Simulation summary

Formula	Symmetry	Case	Functional	Remark	Result	lab value
Pb₃Si	R3m, rhombohedral	-	DFT-LDA	-	D(E) averaged from about 0.2 eV below to about 0.2 eV above EF 0.301 states/eV per atom	-
Sn3Bi2	Pn-3m	-	optB88-vdW	doubtful	D(E) averaged from about 0.2 eV below to about 0.2 eV above EF 0.356 states/eV per atom	-
ordered Hf₀.₅Zr₀.₅NbW	Pmma, orthorhombic	-	PET-OMAD-S (machine-learned potential)	-	B0 171 GPa	-
hexagonal ZnTe	P6₃mc, hexagonal	-	PBE0@PBE	-	calculated E_gap 2.97 eV	ZnTe (P63mc): band gap 2.3 eV (nanostructure, micro-photoluminescence of single nanowires at room temperature)
YAl2GaN4	Cmmm	-	mBJ	-	calculated E_gap 2.81 eV	-
CdGaS2Cl	P2/m	-	GGA-PBE	without LO-TO splitting	highest-frequency Γ mode without LO–TO splitting 361 cm⁻¹	-
rock-salt NbN	-	-	GGA-PBEsol	-	second-order elastic constant C44 85.05 GPa; Poisson's ratio (Hill) 0.311; vL (polycrystal) 7.924 km s⁻¹; polycrystalline transverse sound velocity 4.151 km s⁻¹; θD from elastic constants 631.6 K	C44 117 GPa (295 K, neutron scattering), Poisson's ratio 0.26 (sound velocity), Debye temperature 363 K (calorimetric, heat capacity); NbN (hexagonal epsilon-NbN, P63/mmc): longitudinal speed of sound 8.77 km/s (ceramic, 300 K, ultrasonic interferometry), transverse speed of sound 4.91 km/s (ceramic, 300 K, ultrasonic interferometry)
InGaAlSb₃	P3m1, trigonal	+0.5% (0001) biaxial strain	GGA-PBE	-	strain energy per atom 0.442 meV per atom; mean in-plane stress (negative in compression) 0.467 GPa	-
NbWSe₂Te₂	P3m1, trigonal	-	DFT-LDA	doubtful: it includes the strain energy of another functional's geometry	formation enthalpy -0.46 eV/atom	-
Li2AgAlN2	Pmn21	at 3 GPa	PBE0@PBE	-	calculated min. direct gap 2.091 eV	-
Hf2N	P42/mnm	+2.4% biaxial strain in the (110) plane	r2SCAN meta-GGA	-	D(E) averaged from about 0.2 eV below to about 0.2 eV above EF 0.405 states/eV per atom	-
Ge₂VSbTe₅	P3m1, trigonal	-	r2SCAN meta-GGA	doubtful: it includes the strain energy of another functional's geometry	formation enthalpy -0.14 eV/atom	-
AuGaS₂	C2/m, monoclinic	in the unit cell of AuInS₂	GGA-PBE	-	mean nearest-neighbour (NN) spacing 2.576 Å; avg. NN distance at the Ga site (6 neighbors) 2.686 Å	-
W3Mo2	C2/m	-2% biaxial strain in the (010) plane	GGA-PBE	-	atomic volume 15.7 A^3/atom	-
InB₃Sb₄	P4̄3m, cubic	-	r2SCAN+D4	doubtful	empirically estimated Vickers hardness 7.150 GPa; vL (polycrystal) 4.901 km s⁻¹; polycrystalline transverse sound velocity 2.809 km s⁻¹; θD from elastic constants 331.9 K	-
GeSi3C3Sn	P3m1	at 1.5 GPa	GFN1-xTB (tight binding)	-	D(E) averaged from about 0.2 eV below to about 0.2 eV above EF 0.371 states/eV per atom	-
LuBa₂Cu₃O₆	P4/mmm, tetragonal	-	GGA-PBE	-	atomic volume 15.1 A^3/atom	volume 14.55 Å³/atom (diffraction)
CaZn₃Cr₄O₁₂	Im3̄, cubic	-	r2SCAN meta-GGA	-	magnetization M 0.40 Bohr magnetons per atom	-
Cd₂AsCl	P3m1, trigonal	+2.4% (0001) biaxial strain	GGA-PBE	-	a-axis lattice constant 4.600 Å; unit-cell parameter c 6.869 Å; density 4.422 g/cm³; mean nearest-neighbour (NN) spacing 2.666 Å; minimum first-shell distance around As 2.572 Å; maximum distance from As to its first-shell neighbors 2.662 Å	-
Rb₄SrSe₂F₂	P4/mmm, tetragonal	-	PET-MAD-S 1.6+D3(BJ) (machine-learned potential)	-	softest optical mode frequency at q = 0 (negative if unstable) -47.37 cm⁻¹	-
Janus SnSSe	P3m1	-	DFT-LDA	-	atomic volume 23.0 A^3/atom	-
ZrPdTe₂S₂	P2/m, monoclinic	-	LAK	doubtful: it includes the strain energy of another functional's geometry	formation enthalpy -0.67 eV/atom	-
MgS	P6₃mc, hexagonal	at 12 GPa	RPBE	-	atomic volume 20.1 A^3/atom	MgS (Fm-3m) at ambient pressure: volume 17.61 Å³/atom (diffraction)
InAlS₃	R3̄, rhombohedral	-	GGA-PBE	doubtful: it includes the strain energy of another functional's geometry	formation enthalpy -0.76 eV/atom	-
Ba2Ag2CS	P-6m2	-	GGA-PBEsol	-	density 6.392 g/cm³; mean nearest-neighbour (NN) spacing 2.679 Å; a-axis lattice constant 4.265 Å; unit-cell parameter c 8.814 Å; avg. NN distance at the S site (3 neighbors) 2.462 Å	-
HfHgGa	P6̄m2, hexagonal	-	SCAN	-	D(E) averaged from about 0.4 eV below to about 0.4 eV above EF 0.385 states/eV per atom	-
B₃PAsSb	P3m1, trigonal	-	GGA-PBEsol	-	B0 133 GPa	-
Sb₂Te₃	R3̄m, rhombohedral	+2% (0001) biaxial strain	CHGNet 0.3.0+D3(BJ) (machine-learned potential)	-	strain energy per atom 1.108 meV per atom; mean in-plane stress (negative in compression) 0.238 GPa	-
Hf₂TiVO₈	Cm, monoclinic	-2% (100) biaxial strain	r2SCAN meta-GGA	-	maximum distance from V to its first-shell neighbors 2.174 Å; strain perpendicular to the (100) plane 1.838 %	-
HfSnS2Se2	Cm	+0.8% biaxial strain in the (001) plane	GGA-PBEsol	-	atomic volume 24.6 A^3/atom	-
CdS	P6₃mc, hexagonal	-	GGA-PBE	-	atomic volume 26.2 A^3/atom	CdS (F-43m): volume 24.81 Å³/atom (diffraction)
Sb₂Se₃	Pnma, orthorhombic	(100) in-plane biaxial strain of +2%, no out-of-plane cell relaxation	PBE+D3(BJ)	-	mean nearest-neighbour (NN) spacing 2.684 Å; minimum first-shell distance around Sb 2.631 Å; maximum distance from Sb to its first-shell neighbors 3.191 Å	-